crystal  space group  system  expt.  functional  V/N [Å^3/atom]
MgCu5S5Se  P3m1  -  -  LDA  18
coesite (silica)  -  +1% isotropic strain within the (100) plane  unstrained SiO2 (C2/c): volume 12.71 Å³/atom (diffraction)  PBEsol  12
Tl4Cs4Te4SeS  #2  -1.5% isotropic strain within the (001) plane  -  PET-OMat-S+D3(BJ) (machine-learned potential)  42
lead (Pb)  #229  under uniaxial strain of +1% in the [001] direction  unstrained Pb (Fm-3m): volume 30.32 Å³/atom (diffraction)  LDA  29
Cu3CoSc4  #123  -1.2% isotropic strain within the (001) plane  -  LDA  15
AsSe2  #166  -  -  r2SCAN+D3(BJ)  23
BiAu3O6  #65  -  -  r²SCAN  14
AgUSi  #194  -  -  PBEsol  18
SnPd2Lu2Li2Si  #160  -  -  HSE06  17
YCaSe2  #166  +1.5% isotropic strain within the (0001) plane  -  PBEsol  24
NaCrSe2  R-3m  -  volume 20.34 Å³/atom (4 K, diffraction)  OFR2  20
SiP2O6F2  #147  -  -  HSE06+D3  12